{"compound": "La6GeTe7", "space_group": "P21", "method": "r²SCAN+rVV10", "bulk elastic modulus [GPa]": 56}
{"compound": "chalcopyrite CuAlS2", "method": "HSE06", "calculated direct band gap [eV]": 3.16, "observed": "band gap = 3.35 eV"}
{"compound": "orthorhombic Os3AsP5", "space_group": "Pmn21", "method": "r²SCAN+rVV10", "V/N [Å^3/atom]": 15}
{"compound": "cubic Pt2In3Sn", "space_group": "Pn-3m", "method": "r2SCAN", "net magnetic moment μ [Bohr magnetons per atom]": 0.0}
{"compound": "monoclinic Tm2O2Te", "space_group": "C2/c", "method": "r2SCAN", "remark": "4f levels left out", "calculated direct band gap [eV]": 2.50}
{"compound": "rhombohedral MgHfO3", "space_group": "R3c", "method": "HSE06", "calculated direct band gap [eV]": 6.94, "bandgap calculated with spin–orbit coupling (SOC) [eV]": 6.90}
{"compound": "monoclinic Bi2Ti5Sn17O48", "space_group": "C2/m", "method": "r²SCANh", "E_f [eV/atom]": -2.1}
{"compound": "InI", "space_group": "Cmcm", "method": "optB86b-vdW", "net magnetic moment μ [Bohr magnetons per atom]": 0.0}
{"compound": "cubic Co3As", "space_group": "Fm-3m", "method": "r2SCAN", "net magnetic moment μ [Bohr magnetons per atom]": 1.1}
{"compound": "rhombohedral Ni2ZnGe3(0001) surface", "space_group": "R3m", "system": "spin polarization neglected", "method": "r2SCAN", "surface energy σ [J/m²]": 0.9}
{"compound": "rhombohedral LuGaS2", "space_group": "R-3m", "method": "HSE06+D3", "calculated energy gap [eV]": 1.6}
{"compound": "rhombohedral Ta2BSe2", "space_group": "R-3m", "method": "r²SCAN+rVV10", "volumetric mass density [g cm⁻³]": 9.90, "ΔE vs. competing phases [meV atom⁻¹]": 13, "atomization energy per atom [eV/atom]": 6.59, "D(EF) [per eV per atom]": 0.30}